{"compound": "titanium cobalt germanide (TiCoGe)", "space_group": "P-62m, hexagonal", "system": "under biaxial strain of +3.6% in the (0001) plane", "method": "PBEsol", "remark": "doubtful: the average over energy may be far from the value at the Fermi level itself, and can even change the other way", "density of states within about 0.2 eV of the Fermi energy [states/eV per atom]": 0.879}
{"compound": "strontium lanthanum germanide (SrLaGe4)", "space_group": "I-4m2, tetragonal", "method": "r²SCAN+D3(BJ)", "density of states within about 0.2 eV of the Fermi energy [states/eV per atom]": 0.337}
{"compound": "CaPdAl6", "space_group": "P4/mmm", "system": "-2.4% biaxial strain in the (001) plane, other dimensions held", "method": "vdW-DF-cx", "density of states within about 0.2 eV of the Fermi energy [states/eV per atom]": 0.287, "E(ε) − E(0) [meV atom⁻¹]": 11.97, "half-trace of the in-plane stress tensor (compression negative) [GPa]": -4.400}
{"compound": "L21 NbCo2Al", "system": "under biaxial strain of +1.6% in the (001) plane", "method": "rSCAN", "density of states within about 0.2 eV of the Fermi energy [states/eV per atom]": 0.215, "⟨vF⟩ [10⁵ m/s]": 4.405, "spin polarisation in the vicinity of the Fermi level [%]": 99.96, "largest local magnetic moment (spin contribution) [Bohr magnetons]": 1.182, "observed": "unstrained NbCo2Al (Fm-3m): ordered moment = 0.67 μB (for Co)"}
{"compound": "Ti2Nb2C3N", "space_group": "Cmmm", "method": "PBEsol", "density of states within about 0.2 eV of the Fermi energy [states/eV per atom]": 0.326, "Voigt–Reuss–Hill shear modulus [GPa]": 205.2, "isotropic Young's modulus in the Voigt–Reuss–Hill (VRH) scheme [GPa]": 500.9, "Poisson's ratio (Voigt–Reuss–Hill average)": 0.221, "longitudinal wave speed cL in a polycrystal [km s⁻¹]": 9.285, "S-wave velocity of the polycrystalline material [km s⁻¹]": 5.558}
{"compound": "tantalum silicide (Ta2Si)", "space_group": "I4/mcm, tetragonal", "system": "uniaxial [100] strain of +2.4%, laterally clamped", "method": "LDA", "density of states within about 0.2 eV of the Fermi energy [states/eV per atom]": 0.575}
{"compound": "tantalum vanadium boride (TaVB4)", "space_group": "P6/mmm, hexagonal", "method": "LDA", "density of states within about 0.2 eV of the Fermi energy [states/eV per atom]": 0.378}
{"compound": "intermetallic RhPdZnAl", "space_group": "P4mm, tetragonal", "method": "PBEsol", "density of states within about 0.2 eV of the Fermi energy [states/eV per atom]": 0.304, "⟨vF⟩ [10⁵ m/s]": 5.949, "Voigt–Reuss–Hill shear modulus [GPa]": 66.98, "isotropic Young's modulus in the Voigt–Reuss–Hill (VRH) scheme [GPa]": 179.5, "single-crystal elastic constant C11 [GPa]": 233.3, "single-crystal elastic constant C12 [GPa]": 170.1}
{"compound": "Nd3SrN", "space_group": "Pm-3m", "method": "PBEsol", "density of states within about 0.2 eV of the Fermi energy [states/eV per atom]": 5.666, "spin polarisation in the vicinity of the Fermi level [%]": 86.11, "largest local magnetic moment (spin contribution) [Bohr magnetons]": 3.313}
{"compound": "intermetallic Ag4Al3", "space_group": "Immm, orthorhombic", "method": "r2SCAN", "density of states within about 0.2 eV of the Fermi energy [states/eV per atom]": 0.242}
{"compound": "WNi2", "space_group": "Immm", "system": "on the lattice of WPt2", "method": "HSE06", "density of states within about 0.2 eV of the Fermi energy [states/eV per atom]": 0.501, "⟨vF⟩ [10⁵ m/s]": 5.386}
{"compound": "Ti2Sn", "space_group": "P63/mmc", "system": "+1.5% biaxial strain in the (0001) plane", "method": "LDA", "density of states within about 0.2 eV of the Fermi energy [states/eV per atom]": 0.619, "E(ε) − E(0) [meV atom⁻¹]": 6.775, "half-trace of the in-plane stress tensor (compression negative) [GPa]": 4.645}
{"compound": "intermetallic ScPt2Sn", "space_group": "I4/mmm, tetragonal", "method": "r2SCAN", "density of states within about 0.2 eV of the Fermi energy [states/eV per atom]": 0.475, "⟨vF⟩ [10⁵ m/s]": 6.644, "free-carrier plasma energy averaged over all directions [eV]": 5.822, "Drude ħω_p (ab-plane component) [eV]": 5.652, "Drude plasma frequency for light polarized along c [eV]": 6.147, "direction-averaged ρλ [10⁻¹⁶ Ω m²]": 10.43}
{"compound": "intermetallic Ru4Al3Sn", "space_group": "Pmmm, orthorhombic", "method": "LAK", "density of states within about 0.2 eV of the Fermi energy [states/eV per atom]": 0.705}
{"compound": "lanthanum yttrium rhodium germanide (LaYRhGe)", "space_group": "Amm2, orthorhombic", "method": "mBEEF", "density of states within about 0.2 eV of the Fermi energy [states/eV per atom]": 0.613, "⟨vF⟩ [10⁵ m/s]": 3.290}
{"compound": "AuB3", "space_group": "P-6m2", "system": "on the lattice of IrB3", "method": "MS-B86bl", "density of states within about 0.2 eV of the Fermi energy [states/eV per atom]": 0.055}